According to GW (G₀W₀@PBE), Ge2SSe [R-3m] (at 2 GPa) (remark: doubtful: the gap is so narrow that the bands may be crossed or inverted) has a calculated direct gap Eg,dir of 0.078 eV. As measured, Ge2SSe (alloy, Pnma) at ambient pressure has a smallest direct gap of 1.38 eV (polarised absorption and photoreflectance).